ditungsten carbide in P3̄1m, No. 162, +1% biaxial strain in the (11-20) plane by DFT (PBEsol) => volume 12.5 Å³/atom
C₃₄H₄₂N₆NiS₄ in P1̄, No. 2, at 1.5 GPa by BEEF-vdW (remark: doubtful: the cell isn't fully relaxed) => volume 9.8 Å³/atom; vs measured: C34H42N6NiS4 (P-1) at ambient pressure: volume 10.96 Å³/atom (296 K, diffraction)
Ni in Fm-3m by DFT (r2SCAN) => volume 10.5 Å³/atom; vs measured: volume 10.94 Å³/atom (diffraction)
Mo4Cu3 in Fmmm by DFT (PBEsol) => volume 13.7 Å³/atom